{"compound": "dibarium trisilicate(001) surface", "space_group": "P2_1/c", "system": "13.9 Å film", "method": "PBEsol+D3(BJ)", "EA [eV]": 2.09}
{"compound": "WO3", "space_group": "P4/nmm", "method": "DFT-PBEsol", "cell volume per atom [Å³ per atom]": 13.9, "experimental value": "volume 13.83 Å³/atom (diffraction)"}
{"compound": "ordered In0.75Ga0.25As", "space_group": "P3m1", "method": "PET-OMat-S+D3(BJ) (machine-learned potential)", "cell volume per atom [Å³ per atom]": 27.2}
{"compound": "intermetallic Zr3RhNi2Ga3(10-10) surface", "space_group": "P-62m", "system": "17.9 Å film", "method": "HISS", "average DOS within approximately ±0.2 eV of the Fermi level [states/eV per atom]": 0.399}